First-principles data

When Sn₅Se₄Te (I4/mmm) is calculated with PBEsol, the volume is 27.3 Å³ per atom.
We ran vdW-DF2 on Y₂LiC₃O₉F (P-6m2) and found that its volume is 11.1 Å³ per atom.
As measured, LaAs2 (Cc) has a volume of 24.90 Å³/atom (295 K, diffraction). When lanthanum diarsenide (P2₁/c) is calculated with SevenNet-0 (machine-learned potential), the volume is 25.3 Å³ per atom.
When ScSbSe (P4/nmm) ([001] axis strained uniaxially by +4.5%) is calculated with LDA, the volume is 23.6 Å³ per atom.
Experiment gives CaTiF6 (R-3m) a volume of 16.99 Å³/atom (diffraction). When calcium hexafluorotitanate (Fm-3m) is calculated with PBEsol, the volume is 17.4 Å³ per atom.
When the Ti-Ir-Cd-Al compound TiIrCdAl (F-43m) is calculated with PBEsol, the volume is 15.5 Å³ per atom.
When ZnGaN2 (P-4m2) is calculated with PBEsol, the volume is 11.5 Å³ per atom.
We ran HSE06 on indium tin bismuth antimonide (In₂Sn₂BiSb) (P-4m2) and found that its volume is 33.1 Å³ per atom.
When HSbS₂ (C2/m) (under biaxial strain of +2.4% in the (010) plane) is calculated with rVV10, the volume is 22.5 Å³ per atom.
As measured, unstrained SiO2 (P3221) has a volume of 13.03 Å³/atom (diffraction). We ran r2SCAN on alpha-quartz silica (under biaxial strain of -1% in the (0001) plane) and found that its volume is 12.4 Å³ per atom.
When YNi2B2C (I4/mmm) (-1.2% biaxial strain in the (100) plane) is calculated with CHGNet 0.3.0 (machine-learned potential), the volume is 10.8 Å³ per atom.
We ran HSE06 on ZrCuAl (Imma) and found that its volume is 16.4 Å³ per atom.
When strontium cadmium oxide (Sr₂CdO₃) (Immm) is calculated with LDA, the volume is 14.8 Å³ per atom.
In experiments on KNi2Se2 (I4/mmm) at ambient pressure, the volume is 20.49 Å³/atom (300 K, diffraction). When potassium nickel selenide (KNi₂Se₂) (I4/mmm) (at 8 GPa) is calculated with LDA, the volume is 16.4 Å³ per atom.
When TiHf₂SeS₅ (Cm) is calculated with rVV10, the volume is 22.3 Å³ per atom.
In the lab, GaSe (P-6m2) shows a volume of 24.14 Å³/atom (diffraction). When gallium selenide (P6₃/mmc) (initialized in the NiAs-type phase) is calculated with r2SCAN+D3(BJ), the volume is 20.4 Å³ per atom.